{"formula": "In₄PAs₂Sb", "sg": "R3m", "case": "ε_biax = +2% in the (0001) plane", "xc": "r2SCAN+D4", "theoretical bandgap [eV]": 0.00}
{"formula": "Al₇Ga₂P₃As₆", "sg": "Cm", "xc": "HSE06@PBE", "theoretical bandgap [eV]": 2.07}
{"formula": "fluorite CaF₂", "case": "ε_biax = -0.5% in the (111) plane", "xc": "GGA-PBE", "theoretical bandgap [eV]": 7.79, "observed": "unstrained CaF2 (fluorite, Fm-3m): band gap 12.0 eV"}
{"formula": "Sc₂AuZnGe₂", "sg": "Pmm2", "xc": "GGA-PBEsol", "theoretical bandgap [eV]": 0.00}
{"formula": "Ca₂SeSO₆", "sg": "Pmn2₁", "case": "ε_biax = +3.6% in the (001) plane", "xc": "HSE06@PBE", "theoretical bandgap [eV]": 5.79}
{"formula": "LiAlTi₂O₆", "sg": "Pmm2", "case": "at 9 GPa", "xc": "HSE06", "theoretical bandgap [eV]": 2.98}
{"formula": "Ba2CuO2Cl", "sg": "R-3m", "xc": "LAK", "theoretical bandgap [eV]": 2.72}
{"formula": "Al₃P₂As", "sg": "P3m1", "case": "uniaxial ε_[0001] = +1%, ε⊥ = 0", "xc": "GLLB-SC", "theoretical bandgap [eV]": 2.37}
{"formula": "InGa₂AsSb₂", "sg": "I-4m2", "xc": "GGA-PBE", "theoretical bandgap [eV]": 0.00}
{"formula": "ZrTiS₂Se₂", "sg": "P3m1", "case": "ε_biax = -2% in the (0001) plane", "xc": "PBE+D3(BJ)", "theoretical bandgap [eV]": 0.00}
{"formula": "ordered Mg₀.₅Zn₀.₅O", "sg": "C2/m", "xc": "r²SCAN", "theoretical bandgap [eV]": 2.91, "observed": "Mg0.5Zn0.5O (alloy, P63mc): band gap 4.5 eV (film)"}
{"formula": "InAlO₃", "sg": "P6₃/mmc", "case": "at 1.5 GPa", "xc": "GW (G₀W₀@PBEsol)", "theoretical bandgap [eV]": 4.17}
{"formula": "SiSe₂", "sg": "I-42d", "xc": "HSE06", "theoretical bandgap [eV]": 3.11, "observed": "SiSe2 (phase not stated): band gap 2.4 eV"}
{"formula": "HfTi3Si2Ge2", "sg": "Pm", "case": "-0.75% biaxial strain in the (001) plane", "xc": "r²SCAN", "theoretical bandgap [eV]": 0.00}
{"formula": "Ti₃VSi₈", "sg": "Amm2", "case": "ε_biax = -2.4% in the (001) plane", "xc": "GGA-PBE", "theoretical bandgap [eV]": 0.00}
{"formula": "cubic BaTiO3", "sg": "Pm-3m", "case": "+2.25% shear strain between [001] and [110]", "xc": "GW (G₀W₀@PBE)", "theoretical bandgap [eV]": 2.97, "observed": "unstrained BaTiO3 (Pm-3m): band gap 3.41 eV (thermal gap from high-temperature equilibrium conductivity (above 600 C), conductivity minimum vs PO2)"}
{"formula": "ScHfMo₂Ga₂", "sg": "Amm2", "case": "uniaxial ε_[010] = +3%, ε⊥ = 0", "xc": "GGA-PBEsol", "theoretical bandgap [eV]": 0.00}
{"formula": "Cs₃AuSe", "sg": "P6₃/mmc", "xc": "HSE06@PBE", "theoretical bandgap [eV]": 2.59}
{"formula": "BaSrHf₂O₆", "sg": "P4/mmm", "xc": "HSE06@PBE", "theoretical bandgap [eV]": 5.46}
{"formula": "InYbAl₂O₆", "sg": "P-3m1", "case": "at 10 GPa", "xc": "HSE06", "remark": "4f levels left out", "theoretical bandgap [eV]": 4.73}
{"formula": "ScYGaN3", "sg": "C2/c", "xc": "HSEsol", "theoretical bandgap [eV]": 1.96}
{"formula": "ordered W₀.₅Mo₀.₅Se₂", "sg": "P-6m2", "case": "ε_biax = +2.4% in the (0001) plane", "xc": "GW (G₀W₀@PBE)", "theoretical bandgap [eV]": 1.10, "observed": "W0.5Mo0.5Se2 (monolayer, P63/mmc): optical gap 1.57 eV (monolayer, 300 K, photoluminescence)"}
{"formula": "YScN₂", "sg": "C2/m", "case": "C2/m ordering", "xc": "GGA-PBE", "remark": "doubtful: so small a gap may close between the k-points", "theoretical bandgap [eV]": 0.06}
{"formula": "HfZrN2", "sg": "Pmma", "case": "-3.6% biaxial strain in the (010) plane", "xc": "GGA-PBE", "theoretical bandgap [eV]": 0.00}